PET-OMAD-S (machine-learned potential) predicts that Sn2AsI (space group R-3m) (remark: without LO-TO splitting) has a highest-frequency Γ mode without LO–TO splitting of 121 cm⁻¹. SOGGA11 gives ScInN2 (space group P4/nmm) (remark: without LO-TO splitting) a highest-frequency Γ mode without LO–TO splitting of 603 cm⁻¹. PBEsol0 gives K6O2S (space group P-31m) (at 3 GPa) (remark: without LO-TO splitting) a highest-frequency Γ mode without LO–TO splitting of 352 cm⁻¹. DFT-HSE06 gives K3F2Br (space group Immm) (+4.5% uniaxial strain along [100], other dimensions held) (remark: without LO-TO splitting) a highest-frequency Γ mode without LO–TO splitting of 208 cm⁻¹. DFT-PBEsol predicts that TiSe (titanium(II) selenide) (space group P6_3/mmc) (uniaxially strained by -0.5% along [0001]) (remark: without LO-TO splitting) has a highest-frequency Γ mode without LO–TO splitting of 277 cm⁻¹. DFT (LDA) predicts that NbRuRhGa (space group F-43m) (remark: without LO-TO splitting) has a highest-frequency Γ mode without LO–TO splitting of 193 cm⁻¹. PET-MAD-S 1.6 (machine-learned potential) gives Na3PSe4 (sodium tetraselenophosphate) (space group Pmn2_1) (keeping the Ag3PSe4 lattice) (remark: without LO-TO splitting) a highest-frequency Γ mode without LO–TO splitting of 464 cm⁻¹. DFT-HSE06 gives orthorhombic yttrium indate ((001) plane strained biaxially by +3%, remaining dimensions unchanged) (remark: without LO-TO splitting) a highest-frequency Γ mode without LO–TO splitting of 593 cm⁻¹. When unstrained YInO3 (P63cm) is measured, the highest zone-centre phonon is 611 cm⁻¹ (powder, 295 K, Raman).